We ran BEEF-vdW on rock-salt thorium mononitride [Fm-3m] and found that its heat of formation is -1.5 eV atom⁻¹. When ThN (Fm-3m) is measured, the formation enthalpy is -389 kJ/mol (NaCl type).
We ran B3LYP on CaCuP2O7 [P21/c] (remark: in its own antiferromagnetic order) and found that its total magnetic moment per atom is 0.0 μ_B/atom.
We ran revPBE on tetragonal spinel lithium zinc niobate [P4322] and found that its static dielectric constant is 20. As measured, it has a static permittivity of 14.6 (powder, microwave resonance at 8.7 GHz).
When Ti5Si3 [P63/mcm] is calculated with DFT (LDA), the Ti spin magnetic moment ms is 0.00 Bohr magnetons.